Al2GeSe (110) (I-42d) (6.1 Å film) was studied in r²SCAN+rVV10, where its computed energy gap equals 0.00 eV.
Within HSE12, ScPd4Ga2Al (10-10) (R-3m) (6.3 Å film) is found to have a computed energy gap of 0.00 eV.
Within DFT-LDA, Zr3Ti3SiAs2 (10-10) (P-62m) (6.0 Å film) is found to have a computed energy gap of 0.00 eV.
LaNiSiN (100) (P4/nmm) (5.7 Å film) was studied in HSE06 hybrid DFT, where its computed energy gap equals 0.00 eV.
The (10-10) surface of Sc3Ru3BP2 (P-62m) (11.3 Å film) was studied in GGA-PBEsol, where its computed energy gap equals 0.00 eV.
Within GGA-PBEsol, La2Pd2Au3 (C2/m) is found to have a computed energy gap of 0.00 eV.
EuRu2Si2 (I4/mmm) was studied in HSE06 hybrid DFT, where its computed energy gap equals 0.00 eV.
The (110) surface of Sc4Zr5 (I4/mmm) (13.5 Å film) was studied in HSE06 hybrid DFT, where its computed energy gap equals 0.00 eV.
Within r2SCAN meta-GGA, Cd2Zn2Hg2S5Te (P1) is found to have a computed energy gap of 1.08 eV.
RuAl2 (Fddd) was studied in HSE06 hybrid DFT, where its computed energy gap equals 0.59 eV. As measured, RuAl2 (Fddd) has a band gap of 0.3 eV (polycrystal, 95% dense, Arrhenius fit of resistivity above 500 K).
Within HSE06 hybrid DFT, Mg2YAs2 (11-20) (P-3m1) (10.7 Å film) is found to have a computed energy gap of 0.00 eV.
Within HISS, K2MnHgCl6 (110) (P-1) (10.8 Å film) (remark: not the ground state; doubtful: the cells may differ in a second way, such as a distortion that only some of them made, so their differences needn't come from the stated change) is found to have a computed energy gap of 4.14 eV.
Within r²SCAN+SOC, HfTaPt2Si2 (Pmn21) is found to have a computed energy gap of 0.00 eV.
Within r²SCAN+D3(BJ), a sheet of NaH3O2 (Pbca) (2 layers) (remark: doubtful: two programs disagree under rVV10) is found to have a computed energy gap of 4.95 eV.
BeZn2Te3 (100) (Imm2) (6.3 Å film) was studied in HSE12, where its computed energy gap equals 2.53 eV.
lead(II) oxide (P4/nmm) was studied in PBEsol+D3, where its computed energy gap equals 1.34 eV. In the lab, it shows a band gap of 1.96 eV (α, direct).
A (100) surface slab of Na4InBr5 (about 14 Å thick ({310} on the underlying cubic axes)) was studied in HISS, where its computed energy gap equals 2.97 eV.
LaNi2BiAs (P4/nmm) was studied in v2-sregTM, where its computed energy gap equals 0.00 eV.
Mn3Cr2Fe3Co3Si5 (R3m) was studied in DFT-LDA (remark: doubtful), where its computed energy gap equals 0.00 eV.
Within HSE12s, Pt2Pd5 (001) (C2/m) (18.2 Å film) is found to have a computed energy gap of 0.00 eV.
Within HSE06 hybrid DFT, V4ZnAlC2 (P-6m2) is found to have a computed energy gap of 0.00 eV.
Within HSE06 hybrid DFT, Ta3Mo (100) (I4/mmm) (11.5 Å film) is found to have a computed energy gap of 0.00 eV.
Within DFT-LDA, the (110) surface of MgZr4Zn (P4/mmm) (8.9 Å film) is found to have a computed energy gap of 0.00 eV.
NbW4Mo (Amm2) was studied in HSEsol, where its computed energy gap equals 0.00 eV.
Within HISS, a free-standing 2D crystal of In2Sb2Se3Te3 (P1) (1 layer) is found to have a computed energy gap of 0.00 eV.
Within HSE03, PtNi2CuAl4 (P4mm) is found to have a computed energy gap of 0.00 eV.
Within MVS, SrRh2Zn2 (100) (I4/mmm) (10.6 Å film) is found to have a computed energy gap of 0.00 eV.
The (100) surface of ZrCoGe (Pnma) (13.0 Å film) was studied in HSE06 hybrid DFT, where its computed energy gap equals 0.00 eV.
Within HSE06 hybrid DFT, Ga2AlAsSe3 (010) (Cm) (7.7 Å film) (remark: doubtful: the cells may differ in a second way, such as a distortion that only some of them made, so their differences needn't come from the stated change) is found to have a computed energy gap of 2.60 eV.
A sheet of Ta2NiS4 (P-3m1) (2 layers) was studied in PBEsol+DMFT, where its computed energy gap equals 0.00 eV.
Mo2VSnS8 (Imm2) was studied in HSEsol, where its computed energy gap equals 0.00 eV.
iron dinitride (Pnnm) was studied in HSE06 hybrid DFT, where its computed energy gap equals 0.00 eV.